Computed values

1. rhombohedral IrCoSi4 (space group R-3m, No. 166), at p = 2 GPa: PBEsol cell length a 3.838 angstrom, c-axis length 19.34 angstrom, density 7.339 g/cc, average nearest-neighbor distance 2.305 angstrom
2. NbSn2 (space group Fddd), +1.2% uniaxial strain along [001]: PBEsol cell length a 5.610 angstrom, b 9.784 angstrom, c-axis length 19.29 angstrom, density 8.290 g/cc, average nearest-neighbor distance 2.872 angstrom, minimum first-shell distance around Nb 2.821 angstrom; vs experiment: NbSn2 (Fddd): a = 5.648, b = 9.86, c = 19.127 Å (diffraction, on the paper's own axes); unstrained NbSn2 (Fddd): density 8.08 g/cm³
3. rhombohedral BaHgF4 (space group R-3m, No. 166), at p = 8 GPa: PBEsol cell length a 4.061 angstrom, c-axis length 19.55 angstrom, density 7.387 g/cc, average nearest-neighbor distance 2.382 angstrom, minimum first-shell distance around Hg 2.296 angstrom, maximum distance from Hg to its first-shell neighbors 2.434 angstrom
4. L12 Pt3Sn: PBE cell length a 4.060 angstrom, density 17.46 g/cc, average nearest-neighbor distance 2.871 angstrom; vs experiment: a = 3.998 Å (Cu3Au type (L1_2), from Sn-rich two-phase alloys, X-ray diffraction)
5. orthorhombic Nb2CSi (space group Pmmn, No. 59), at p = 16 GPa: r2SCAN cell length a 3.055 angstrom, b 4.683 angstrom, c-axis length 7.401 angstrom, density 7.085 g/cc, average nearest-neighbor distance 2.208 angstrom, minimum first-shell distance around C 2.091 angstrom
6. orthorhombic BaCaCu2O4 (space group Amm2, No. 38): PBE cell length a 4.021 angstrom, b 3.738 angstrom, c-axis length 16.28 angstrom, density 5.001 g/cc, average nearest-neighbor distance 2.059 angstrom, minimum first-shell distance around Ca 2.461 angstrom
7. Sc5InN6 (space group C2/m): PBEsol cell length a 10.54 angstrom, b 3.192 angstrom, c-axis length 9.018 angstrom, density 5.131 g/cc, average nearest-neighbor distance 2.218 angstrom, conventional unit cell angle β 115.3 °
8. monoclinic YSc2AlN4 (space group Cm, No. 8): r2SCAN cell length a 10.52 angstrom, b 3.163 angstrom, c-axis length 5.651 angstrom, density 4.675 g/cc, average nearest-neighbor distance 2.141 angstrom, conventional unit cell angle β 98.41 °
9. cubic CaNi3Ti4O12 (space group Im-3, No. 204): PBE+U cell length a 7.481 angstrom
10. orthorhombic MnFe4Co2 (space group Fmm2, No. 42): PBE cell length a 2.817 angstrom, b 4.026 angstrom, c-axis length 28.11 angstrom, density 8.257 g/cc, average nearest-neighbor distance 2.447 angstrom, minimum first-shell distance around Fe 2.437 angstrom
11. cubic AgCu2Sn (space group F-43m, No. 216), at p = 4 GPa: PBEsol cell length a 6.221 angstrom, density 9.756 g/cc, average nearest-neighbor distance 2.694 angstrom, minimum first-shell distance around Sn 2.694 angstrom, maximum distance from Sn to its first-shell neighbors 2.694 angstrom, volume change -3.126 %
12. orthorhombic MgZr2O5 (space group Cmcm, No. 63), (001) in-plane biaxial strain of +1.5%: PBEsol cell length a 4.024 angstrom, b 10.51 angstrom, c-axis length 10.32 angstrom, density 4.363 g/cc, average nearest-neighbor distance 2.041 angstrom, minimum first-shell distance around Mg 2.023 angstrom
13. monoclinic GeCSi2O8 (space group C2, No. 5): PBE cell length a 6.658 angstrom, b 6.618 angstrom, c-axis length 6.741 angstrom, density 3.005 g/cc, average nearest-neighbor distance 1.545 angstrom, conventional unit cell angle β 90.24 °
14. cubic Sc6Fe16Ge7 (space group Fm-3m, No. 225): PBE cell length a 11.68 angstrom
15. PbSrZrSnO6 (space group P4/mmm), at 7.5 GPa: PBEsol cell length a 4.055 angstrom, c-axis length 16.14 angstrom, density 7.521 g/cc, average nearest-neighbor distance 2.181 angstrom, minimum first-shell distance around Zr 2.028 angstrom, maximum distance from Zr to its first-shell neighbors 2.054 angstrom
16. CoCu2Al (space group P4mm): PBEsol cell length a 2.906 angstrom, c-axis length 5.444 angstrom, density 7.692 g/cc, average nearest-neighbor distance 2.425 angstrom